When Cd2ZnSe3 (alloy, P63mc) is measured, the band gap is 1.99 eV (295 K, photoluminescence). We ran HSE06 on Cd2ZnSe3 [P3m1] and found that its calculated smallest direct gap is 1.657 eV.
When MgCd3SeTe3 [P3m1] is calculated with M06-SX, the calculated smallest direct gap is 1.473 eV and the hole mass (harmonic mean over directions) is 0.308 m_e.